DFT results

## Ti3VC2N2 (space group R-3m)
AM05 results
volume: 9.4 Å³ per atom

## NaSrHgBi (space group #216)
LDA results
volume: 28.0 Å³ per atom

## SrNb2Au2 (space group #139)
HISS results
volume: 22.1 Å³ per atom

## WZr2TiN4 (space group Pmm2)
HSE06 results
volume: 10.6 Å³ per atom

## RbCsPb2As2 (space group #12)
LDA results
volume: 33.5 Å³ per atom

## atokite (Pd3Sn)
SevenNet-0 (machine-learned potential) results
volume: 16.6 Å³ per atom
measured: volume = 15.71 Å³/atom (diffraction)

## AsSe (space group R-3m)
rVV10 results
volume: 22.9 Å³ per atom
measured: AsSe (P21/c): volume = 26.63 Å³/atom (diffraction)

## In2AlGaSe4 (space group #121)
MS2 results
volume: 25.2 Å³ per atom

## Hf3Zr2TiSn2 (space group Fmmm)
r2SCAN+SOC results
volume: 21.2 Å³ per atom

## BiNbO4 (space group #15), (001)-plane biaxial strain: +1%
HSE06 results
volume: 13.2 Å³ per atom
measured: unstrained BiNbO4 (P-1): volume = 13.55 Å³/atom (diffraction)

## CuPt-ordered InP0.5As0.5
HISS results
volume: 26.5 Å³ per atom

## Li4AgAu3Te4 (space group C2/m)
PBEsol results
volume: 24.8 Å³ per atom

## CaWO4 (space group #13)
AM05 results
volume: 12.9 Å³ per atom
measured: CaWO4 (I41/a): volume = 13.04 Å³/atom (298 K, diffraction)

## wurtzite ZnSe, (11-20)-plane biaxial strain: -1%
Stillinger-Weber (force field) results
volume: 22.5 Å³ per atom
measured: unstrained ZnSe (P63mc): volume = 22.39 Å³/atom (diffraction)

## N2Se3O2 (space group C2/c)
HSE06+D3(BJ) results
volume: 18.0 Å³ per atom

## Cd4Hg2S3TeSe2 (space group #8), (001)-plane biaxial strain: -2.4%
SevenNet-0 (machine-learned potential) results
volume: 28.5 Å³ per atom

## tetragonal rutile SnO2, (110)-plane biaxial strain: +1.2%
PET-OMat-S (machine-learned potential) results
volume: 12.9 Å³ per atom
measured: unstrained SnO2 (P42/mnm): volume = 11.91 Å³/atom (diffraction)

## LiMgZn3Al (space group #160)
PBEsol results
volume: 16.0 Å³ per atom

## ordered CdSe0.4Te0.6 (space group #160)
HISS results
volume: 32.2 Å³ per atom

## NiIn2S4 (space group #12)
rVV10 results
volume: 23.0 Å³ per atom

## ordered Hf0.5Ti1.5Zn (space group #99)
LDA results
volume: 16.0 Å³ per atom

## HfPb2GeO8 (space group #47)
r²SCAN results
volume: 12.5 Å³ per atom

## NaYAs2O7 (space group #5), +2% uniaxial strain parallel to [100]
PET-OMAD-S (machine-learned potential) results
volume: 14.8 Å³ per atom

## NiWF6 (space group #148)
MACE-MPA-0 (machine-learned potential) results
volume: 14.4 Å³ per atom

## tetragonal AgInS2
TM results
volume: 24.3 Å³ per atom
measured: volume = 24.16 Å³/atom (diffraction)

## AlB5P5As (space group #6)
PET-OMat-S (machine-learned potential) results
volume: 13.4 Å³ per atom

## Cs2NaGaH6 (space group Fm-3m)
r2SCAN+D3(BJ) results
volume: 15.4 Å³ per atom

## Rb3LuBr4Cl2 (space group #2)
LDA results
volume: 33.5 Å³ per atom

## MgHgZn2Te4 (space group #156), (0001)-plane biaxial strain: -3%
PET-OMat-S (machine-learned potential) results
volume: 31.3 Å³ per atom

## Hf4N (space group #221)
SCAN+rVV10 results
volume: 17.6 Å³ per atom

## Cd5Se3Te2 (space group Imm2)
PBEsol results
volume: 30.4 Å³ per atom

## LiBiH6 (space group #149)
r²SCAN results
volume: 10.8 Å³ per atom